Experimentally, BN (hexagonal (layered), P63/mmc) has a smallest direct gap of 6.42 eV (film, 300 K, photocurrent excitation spectroscopy). Calculations on hexagonal boron nitride [P-6m2] with rev-vdW-DF2 yield a calculated smallest direct gap of 4.446 eV.
With r2SCAN+rVV10, we obtain for trigonal Zn2NiO3 [P-3m1] ((0001)-plane biaxial strain: -3%, cell clamped out of plane) a magnetic moment of 0.00 μB/atom.